DFT results

1. T′-La2CuO4 (space group I4/mmm): PBEsol (remark: without LO-TO splitting) highest phonon wavenumber at q = 0 (without LO–TO splitting) 484 cm-1 [expt.: La2CuO4 (Cmce): highest zone-centre phonon 684 cm⁻¹ (10 K, infrared reflectance with Kramers-Kronig analysis)]